When ordered Ga$_{0.25}$Al$_{0.75}$N in R3m, No. 160 is calculated with evGW0@PBEsol, the calculated lowest direct band-gap energy E$_{dir}$ is 4.741 eV. In experiments on Ga0.25Al0.75N (alloy, wurtzite, P63mc), the band gap is 5.25 eV (film, 300 K, deep-UV photoluminescence).